Computed values

AM05 run on GeSiCSn in R3m, no. 160 finished: electronic density of states near the Fermi level (within about 0.4 eV) = 0.064 states/eV per atom
DFT-PBE run on (110) ordered Mg0.5Zn0.5O surface in P4/mmm, no. 123, 8.6 Å slab finished: ionization energy = 4.61 eV
rigid-ion Morse (force field) run on (100) ordered Sn0.5Ge0.5O2 surface in P-421m, no. 113, 6.9 Å slab finished: E_surf = 2.04 J m⁻²
HSEsol run on orthorhombic tridymite (SiO2) in C2221, no. 20, (110) face, 13.1 Å slab finished: calculated minimum direct energy gap = 3.171 eV; vs lab value: bulk SiO2 (P42/mnm): optical gap 8.75 eV (single crystal, 290 K, optical absorption threshold)
rev-vdW-DF2 run on NbMoSSe3 in P3m1, no. 156, V_{Nb}[0] defect, 24-atom supercell finished: average nearest-neighbor outward relaxation at the defect site = 0.008 Å, maximum host-atom displacement Δr_max = 0.065 Å
DFT-PBE run on PtNiGe2 in P21/m, no. 11 finished: electronic density of states near the Fermi level (within about 0.2 eV) = 0.350 states/eV per atom
HSE06@PBE run on Mg2STe in P3m1 finished: calculated widest band gap in the vicinity of the Fermi level = 2.393 eV, calculated energy separation between the highest filled and lowest empty states = 2.393 eV
DFT-PBEsol run on SrCaSi in Pnma finished: calculated widest band gap in the vicinity of the Fermi level = 0.349 eV, calculated energy separation between the highest filled and lowest empty states = 0.349 eV
DFT-PBE run on MgSiO3 in C2/m, no. 12 (remark: doubtful) finished: harmonic mean of the directional hole effective masses = 9.257 m₀
PBE0@PBE run on Ga3P2As in Cm finished: calculated minimum direct energy gap = 2.767 eV
DFT (LDA) run on ZrW2TiSi4 in Pmm2 finished: a-axis lattice constant = 2.963 Å, lattice constant b = 7.958 Å, lattice parameter c = 5.146 Å
PET-OMAD-S (machine-learned potential) run on (101) Zr4AuP surface in P4/mcc, no. 124, 4.1 Å slab finished: E_surf = 1.62 J m⁻²
DFT-r2SCAN run on (11-20) NiAg surface in P-6m2, no. 187, 4.0 Å slab (remark: doubtful) finished: magnetization M = 0.38 μB/atom
DFT-PBEsol run on (010) MnP-type PdSn surface, 7.8 Å slab finished: E_surf = 1.24 J m⁻²
HSE06@PBE run on (010) YNbO4 surface in Imm2, no. 44, 13.2 Å slab finished: calculated minimum direct energy gap = 5.479 eV; vs lab value: bulk YNbO4 (monoclinic fergusonite, C2/c): band gap 4.56 eV (powder, 300 K, diffuse reflectance)
DFT-HSE06 run on ordered InTe0.5Se0.5 in R3m, no. 160, 2D sheet, 1 ML finished: calculated band gap Eg = 1.92 eV
DFT-HSE06 run on ScAlO3 in R32, no. 155 finished: calculated band gap Eg = 6.34 eV
MS2 run on ReSTe in P63mc, no. 186 finished: calculated band gap Eg = 0.00 eV
DFT-PBEsol run on GaAl2Sb3 in Cm, (010) surface, 19.6 Å film finished: ionization energy = 4.72 eV
DFT-r2SCAN run on TiHf2NbC4 in C2/m, (010) surface, 6.4 Å film (remark: doubtful: it includes the strain energy of another functional's geometry) finished: E_surf = 3.60 J m⁻²
MACE-MPA-0+D3(BJ) (machine-learned potential) run on MgSn5O6 in Pm, no. 6 finished: lowest ω_opt(Γ) (< 0 if imaginary) = 52.00 cm^-1
DFT-PBE run on ordered PbSe0.5Te0.5 in R-3m, no. 166, Te_{Pb}[0] defect (next to 3 Se and 3 Te), 32-atom cell, chemical potentials of the pure elements finished: defect formation energy = 1.93 eV
MS2 run on (110) tetragonal SiS2 surface, 13.3 Å slab finished: electron affinity = 4.20 eV
DFT-PBEsol run on ordered Ta0.5Nb0.5 in Cmmm, no. 65 finished: V/N = 17.6 A^3/atom